Ni$_2$AgCuSn$_4$ (P$\bar{3}$m1) was studied in HSE06, where its bulk modulus equals 94 GPa.
Y$_4$SiPTeSe (Imma) (C2/m order with 100% unlike pairs) was studied in SevenNet-0 (machine-learned potential), where its bulk modulus equals 67 GPa.
Within PBEsol, Cs$_2$Na$_2$Mg$_4$Sb$_3$As (I4mm) is found to have a bulk modulus of 19 GPa.
HfTa$_3$V$_4$ (P4/mmm) was studied in PET-OMat-S (machine-learned potential), where its bulk modulus equals 154 GPa.
Pd7Cu (Fmmm) was studied in GFN1-xTB (tight binding), where its bulk modulus equals 139 GPa.
Within MACE-MPA-0 (machine-learned potential), Sc$_3$BiSeO$_5$ (P2$_1$/m) is found to have a bulk modulus of 89 GPa.
Within r2SCAN, Sc6GeTe3Se2 (C2/m) is found to have a bulk modulus of 74 GPa.
Fe$_4$MnPdPt$_4$Ni$_2$ (P4mm) was studied in PET-OMat-S (machine-learned potential), where its bulk modulus equals 176 GPa.
MnRuP (P$\bar{6}$2m) was studied in SevenNet-l3i5 (machine-learned potential) (remark: not the ground state), where its bulk modulus equals 173 GPa. Experimentally, it has a bulk modulus of 158 GPa (hexagonal Fe2P-type, powder, 300 K, high-pressure synchrotron XRD).
Within PET-OMAD-S (machine-learned potential), YZr$_2$Ge$_4$ (Immm) is found to have a bulk modulus of 96 GPa.
Within PET-OMat-S (machine-learned potential), Hf$_2$PtSi$_2$ (C2/m) (on the lattice of Hf2NiSi2) is found to have a bulk modulus of 234 GPa.
PdAu$_6$Ga (I4/mmm) was studied in PBEsol, where its bulk modulus equals 167 GPa.
MnRh2Cd4 (P4/mmm) was studied in r2SCAN, where its bulk modulus equals 104 GPa.
TiMnFe$_2$Ir$_2$Al$_2$ (Fmm2) was studied in PET-OMat-S (machine-learned potential), where its bulk modulus equals 198 GPa.
V2MoSn (Ama2) was studied in SevenNet-0 (machine-learned potential), where its bulk modulus equals 179 GPa.
Within r2SCAN, ScCr2B6 (P6/mmm) is found to have a bulk modulus of 212 GPa.
Within PBEsol, Rb3CoH6 (Fm-3m) is found to have a bulk modulus of 26 GPa.
Within PET-OMAD-S+D3(BJ) (machine-learned potential), La$_2$GeBr$_2$ (P$\bar{3}$m1) (remark: doubtful: it relaxed to a cell whose proportions differ from the given one's by over 8%) is found to have a bulk modulus of 33 GPa.
Within PET-OMat-S (machine-learned potential), Ni6AlTe2 (I4mm) is found to have a bulk modulus of 116 GPa.
Within MACE-MPA-0 (machine-learned potential), BaPd$_2$Te$_4$ (P2$_1$/m) is found to have a bulk modulus of 23 GPa.
ZrNb$_2$C$_2$ (Immm) was studied in PET-MAD-S 1.6 (machine-learned potential), where its bulk modulus equals 187 GPa.
Within PET-MAD-S 1.6 (machine-learned potential), Zr5Si2C3 (R-3m) (on the lattice of Zr5Ga2C3) is found to have a bulk modulus of 134 GPa.
Within PET-OMat-S (machine-learned potential), LiZrRhPb (F-43m) is found to have a bulk modulus of 112 GPa.
Within r2SCAN, GaAl$_2$Bi$_3$ (P3m1) (on the lattice of GaAl2Sb3) is found to have a bulk modulus of 65 GPa.
MoTeSe (Pmn2$_1$) was studied in r2SCAN, where its bulk modulus equals 101 GPa.
Within MACE-MPA-0 (machine-learned potential), FeZn$_6$ (Fm$\bar{3}$m) is found to have a bulk modulus of 90 GPa.
Within PBEsol, anatase-type SnO$_2$ (I4$_1$/amd) is found to have a bulk modulus of 152 GPa. Experiment gives SnO2 (cassiterite, P42/mnm) a bulk modulus of 218 GPa (isothermal).
CdInBiTe (R3m) was studied in PBEsol, where its bulk modulus equals 38 GPa.
HfZrIr2Co2Pb2 (P-4m2) was studied in PBEsol, where its bulk modulus equals 174 GPa.
Within PET-OMat-S (machine-learned potential), Ti3Fe2Pd (P4/mmm) is found to have a bulk modulus of 168 GPa.
Within PET-MAD-S 1.6 (machine-learned potential), In$_4$AlP$_2$Sb$_3$ (Imm2) (on the lattice of In4AlAs2Sb3) is found to have a bulk modulus of 44 GPa.
Within MACE-MPA-0 (machine-learned potential), NbMoCu$_3$Al$_3$ (Pmm2) is found to have a bulk modulus of 136 GPa.